rhombohedral nickel monoselenide(11-20) surface, 14.8 Å thick by PBE → computed band gap 0.00 eV
CuAl3 (space group C2/m) by EAM (force field) → volume 14.1 Å³/atom
W3MoTe8 (space group Pm) by r2SCAN+rVV10 (remark: doubtful: it includes the strain energy of another functional's geometry) → formation energy -0.14 eV/atom
GeSi3 (space group R3m), (11-20) surface, 3.9 Å film, hydrogen-capped by PBE0@PBE → computed band gap 3.53 eV
HfZrSi2O8 (space group I-4m2) by PBE → computed widest gap near the Fermi level 4.792 eV, computed gap between filled and empty levels 4.792 eV
HfTiN2 (space group P4/mmm), Cl substituting for N (ClN) (next to 4 Hf and 2 Ti), +2% biaxial strain in the (001) plane, 1/16 doping by PBEsol → density of states within about 0.4 eV of the Fermi level 0.412 states/eV per atom
Ga4Al3As7 (space group Cm), neutral As vacancy (VAs) (site 4 of 7), supercell of 28 atoms by SCAN → computed gap between filled and empty levels 0.000 eV
cubic zinc monosulfide(110) surface, 3.8 Å thick by PBE → ionization energy 6.03 eV; vs experiment: ionisation energy 7.5 eV ((110) face, photoemission)
thortveitite (scandium pyrosilicate), (110) facet, 10.2 Å thick by PBE (remark: doubtful: it includes the strain energy of another functional's geometry) → surface energy 0.77 J/m2
WMoSe4 (space group P-6m2), neutral Se interstitial, 24-atom cell, from the pure elements by optB88-vdW (remark: doubtful: it includes the strain energy of another functional's geometry) → formation energy 4.02 eV
LaSc2S3 (space group Immm) by PBE → formation energy -1.95 eV/atom
CsSr2AsCl2 (space group P-6m2), neutral Sr-on-Cs antisite, 24-atom cell, from the pure elements by PBEsol → formation energy 1.20 eV
LaGa2, slab cut parallel to the (10-11) plane, approx. thickness 9 Å, Li instead of the outermost Ga by PBEsol → computed band gap 0.00 eV
Li, (11-20) film, about 8 Å thick by LDA → density of states within about 0.2 eV of the Fermi level 0.563 states/eV per atom
In3Sb3SeTe5S3 (space group Cm) by MS2 (remark: doubtful: it includes the strain energy of another functional's geometry) → formation energy -0.26 eV/atom
SnGeSb2Te5 (space group Cm) by PET-OMAD-S (machine-learned potential) (remark: without LO-TO splitting) → highest zone-center phonon frequency 146 cm-1
LaAgOS (space group P4/nmm), (100) surface, 8.1 Å film by PBE → electron affinity 2.72 eV
SnSi2CGe2(010) surface (space group Imm2), 3.8 Å thick by vdW-DF-cx → density of states within about 0.2 eV of the Fermi level 0.404 states/eV per atom
GeSi5(11-20) surface (space group P3m1), 5.8 Å thick hydrogen-passivated film by PBEsol → electron affinity 3.39 eV
In2GaSb3(11-20) surface (space group P3m1), 4.5 Å thick by PBEsol → electron affinity 3.83 eV
InAg (space group P4/mmm) by r2SCAN+rVV10 → density of states within about 0.4 eV of the Fermi level 0.329 states/eV per atom
MgMnGe, slab cut parallel to the (001) plane, approx. thickness 13 Å, Al instead of the outermost Mg by PBE → work function 4.49 eV
Ba2YScSe5 (space group Cmc21) by PET-MAD-S 1.6 (machine-learned potential) → formation energy -2.25 eV/atom
TiSnS3Se (space group P3m1), neutral S vacancy (VS) (site 2 of 3), in-plane strain: +1.6% biaxial, plane: (0001), cell size: 24 atoms, μi = μi(pure element) by LDA (remark: doubtful: it includes the strain energy of another functional's geometry) → formation energy 2.75 eV
Cd2V2O7 (space group C2/m), (110) surface, 11.1 Å film by PBE → surface energy 0.34 J/m2
HfTiSe4 (space group P-3m1), neutral Ti vacancy (VTi), supercell of 24 atoms by PBE → density of states within about 0.4 eV of the Fermi level 0.396 states/eV per atom
LaB2C2 (space group P4/mbm) by PBEsol → elastic constant C33 225.1 GPa, elastic constant C44 94.57 GPa, Poisson's ratio (Hill average) 0.215, longitudinal speed of sound in a polycrystal 7.873 km/s, transverse speed of sound in a polycrystal 4.743 km/s, elastic Debye temperature 695.2 K
TiMoS2Te2 (space group P3m1), P substituting for S (PS) (next to 3 Mo), 1 in every 8 substituted by MACE-MPA-0 (machine-learned potential) (remark: doubtful: it includes the strain energy of another functional's geometry) → substitution energy 1.08 eV
yttrium vanadate(110) surface (space group I41/amd), 10.1 Å thick by HSE06 → electron affinity 4.33 eV
Al5PAs3Sb (space group R3m) by PBE → lattice constant a 4.090 Å, lattice constant c 50.17 Å, density 3.512 g/cm³, mean distance to the nearest neighbour 2.473 Å, shortest distance between two atoms 2.389 Å
Ga2TeSe (space group P3m1), 2D sheet, 1L nanosheet by PBE+D3(BJ) → computed band gap 1.28 eV; vs experiment: GaTe0.5Se0.5 (alloy, monoclinic, C2/m): band gap 1.8 eV (nanostructure, photoluminescence)
Sn4S3Se5 (space group Pm), 2D sheet, 2L by HSE03 → computed band gap 1.29 eV